How well do first-principles methods describe C (Fd-3m)?

Thermal expansion at 300 K. Calculations give 1.033 10⁻⁶/K with PBEsol, 1.263 10⁻⁶/K with PET-OMAD-S (machine-learned potential), 1.1 10⁻⁶/K with r2SCAN, 1.099 10⁻⁶/K with PBE and 0.991 10⁻⁶/K with LDA. Measurements give 1 10⁻⁶/K (293 K, selected literature value).

Bulk modulus. Calculations give 453 GPa with RPA, on the r²SCAN structure, 400 GPa with vdW-DF2, 465.7 GPa with LDA, 419 GPa with RPBE, 434.2 GPa with PBE, 391.8 GPa with SevenNet-0 (machine-learned potential), 446.2 GPa with Tersoff (force field), 407 GPa with PET-OMAD, Reuss's bound at 300 K, on a structure that the potential relaxed and DFT didn't, 452 GPa with AM05, 470 GPa with HSE06, 420.3 GPa with optB88-vdW, 455 GPa with r²SCAN+D3, 451 GPa with r2SCAN and 471 GPa with PBE0. Experiment gives 420 GPa (diamond, single crystal), 443 GPa (diamond) and 444.8 GPa (diamond, single crystal, 298 K, from measured c11 and c12, Brillouin scattering).

Longitudinal speed of sound. Calculations give 17.94 km/s with PBE, 16.02 km/s with MACE-MPA-0 (machine-learned potential), 17.92 km/s with WC, 17.81 km/s with optB88-vdW, 18.03 km/s with PBEsol, 18.3 km/s with r2SCAN, 17.91 km/s with rev-vdW-DF2, 18.36 km/s with GFN1-xTB (tight binding), 16.54 km/s with SevenNet-l3i5 (machine-learned potential), 17.85 km/s with rVV10, 18.32 km/s with r²SCAN+rVV10, 18 km/s with PBE+D3(BJ), 18.18 km/s with LDA and 18.34 km/s with rSCAN. Measurements give 18.2 km/s (cubic) and 18.1 km/s (diamond, 298 K).